| crystal | symmetry | system | method | remark | result | measured |
|---|---|---|---|---|---|---|
| Ti4CN2O | P2/m, no. 10 | - | TM | doubtful: it includes the strain energy of another functional's geometry | formation energy -1.86 eV per atom | - |
| C15 NbCr2 | - | +1% biaxial strain in the (001) plane | HISS | - | lowest ω_opt(Γ) (< 0 if imaginary) 180.6 cm-1 | - |
| Ca6HfO8 | Fm-3m | - | DFT-LDA | - | formation energy -3.62 eV per atom | - |
| CuAlS2 | P63/mmc | - | GW (G0W0 from LDA) | - | computed minimum direct band gap 2.611 eV | CuAlS2 (I-42d): band gap = 3.5 eV (optical absorption and thermoreflectance) |
| V2CrMo2 | I4mm | - | r²SCAN | - | ρ 8.360 g/cm3; mean NN distance 2.597 Å; mean Cr–neighbor distance (8 nearest neighbors) 2.582 Å; mean Mo–neighbor distance (8 nearest neighbors) 2.621 Å | - |
| PdPtSe2 | Pmmm, no. 47 | on the lattice of PdPtS2 | LAK | doubtful: so small a gap may close between the k-points | computed electronic band gap 0.04 eV | - |
| Ba2SrCaSe4 | P2/m, no. 10 | - | revTPSS | doubtful: it includes the strain energy of another functional's geometry | formation energy -2.15 eV per atom | - |
| YAu | Cmcm, no. 63 | - | GGA-PBEsol | - | ρ 10.30 g/cm3; mean NN distance 2.973 Å; cell length a 3.690 Å; unit cell dimension b 10.85 Å; c-axis lattice parameter 4.606 Å; average distance from the Au site to its 2 nearest neighbors 2.970 Å | - |
| RbKZn2P2 | P-3m1 | - | M06-SX | - | computed electronic band gap 1.39 eV | - |
| MoPAs | C2/m, no. 12 | - | PET-MAD-S 1.6 (machine-learned potential) | - | compression modulus 134 GPa | - |
| 1:2 ordered perovskite Ba3CaTa2O9 | - | - | HSE | - | lowest ω_opt(Γ) (< 0 if imaginary) 57.81 cm-1 | - |
| TeO3 | R-3c, no. 167 | -4.5% biaxial strain in the (11-20) plane, other dimensions held | GW (G0W0 from HSE06) | - | computed minimum direct band gap 4.692 eV | - |
| Sr2Pd3In | R-3m, no. 166 | on the lattice of Ca2Pd3In | GGA-PBEsol | without LO-TO splitting | highest optical phonon frequency at Γ 248 cm-1 | - |
| ScMnCuPt | F-43m, no. 216 | - | WC | - | DOS within ~0.2 eV of E_F 0.640 states/eV per atom; avg. Fermi velocity v_F 5.024 10⁵ m/s; spin polarization near the Fermi level -12.35 %; max. atomic spin moment m_s 3.852 μ_B | - |
| AgAuZnGeTe4 | I-4 | - | r²SCAN | - | volume 30.2 Å^3/atom | - |
| Heusler TiCu2Al | - | +3% uniaxial strain along [110], other dimensions held | HSE | - | computed electronic band gap 0.00 eV | - |
| GaPS2Se2 | C2 | - | PET-OMAD-S+D3(BJ) (machine-learned potential) | doubtful: it relaxed to a cell whose proportions differ from the given one's by over 8%; without LO-TO splitting | highest optical phonon frequency at Γ 525 cm-1 | - |
| PdPbS4 | C2/m | - | rVV10 | without LO-TO splitting | highest optical phonon frequency at Γ 294 cm-1 | - |
| Ca2ScO3Cl | P4/nmm, no. 129 | on the lattice of Sr2ScO3Cl | HSE06+BSE | - | RI at 589 nm (incl. excitons) 1.995 | - |
| Tl2Ga2S3Te | P3m1, no. 156 | - | MACE-MPA-0+D3(BJ) (machine-learned potential) | - | lowest ω_opt(Γ) (< 0 if imaginary) 18.13 cm-1 | - |
| ZrNbV4 | F-43m | +1% uniaxial strain along [111] | GGA-PBEsol | - | DOS within ~0.2 eV of E_F 1.715 states/eV per atom; strain energy E_s 0.197 meV per atom; longitudinal stress in uniaxial tension (+) or compression (−) 0.386 GPa | - |
| YAsTe | P4/nmm | on the lattice of ScAsTe | HSE | - | lowest ω_opt(Γ) (< 0 if imaginary) -81.54 cm-1 | - |
| InGaAl2Sb2As2 | Cm, no. 8 | - | PET-MAD-S 1.6 (machine-learned potential) | without LO-TO splitting | highest optical phonon frequency at Γ 337 cm-1 | - |
| MoIr5 | Cmmm, no. 65 | at 4 GPa | GGA-PBEsol | - | lowest ω_opt(Γ) (< 0 if imaginary) 110.9 cm-1 | - |
| CaAl4As4Se | R3m, no. 160 | - | PET-OMat-S (machine-learned potential) | without LO-TO splitting | highest optical phonon frequency at Γ 384 cm-1 | - |
| TiV3 | P4/nmm, no. 129 | - | PET-MAD-S 1.6 (machine-learned potential) | - | C44 17.99 GPa; ν_H 0.404; longitudinal sound velocity v_l (polycrystalline) 4.999 km s⁻¹; v_t (polycrystal) 2.010 km s⁻¹; elastic Debye temperature θ_D 278.4 K | - |
| HfAuIn | F-43m | +2% biaxial strain in the (001) plane, other dimensions held | HSE | - | computed minimum direct band gap 1.090 eV | - |
| MgScZr2C | P4/mmm | - | r²SCAN | - | phonon-limited basal-plane resistivity at 300 K 38.71 μΩ cm; phonon resistivity ρ_ph parallel to c at T = 300 K 35.90 μΩ cm; EPC constant λ 0.292; mean free path l_e of conduction electrons at 300 K 6.057 nm | - |
| Mg2TiO4 | C2/m | - | TM | - | computed minimum direct band gap 2.746 eV | - |
| V4GaPb | P4/mmm, no. 123 | - | HSE | - | formation energy -0.04 eV per atom | - |
| ZnHgTi2O6 | R3 | -1.2% uniaxial strain along [0001] | DFT-LDA | - | strain energy E_s 0.808 meV per atom; longitudinal stress in uniaxial tension (+) or compression (−) -2.006 GPa | - |
| GeSiCSn | P3m1, no. 156 | at 15 GPa | r²SCAN | - | DOS within ~0.2 eV of E_F 0.023 states/eV per atom | - |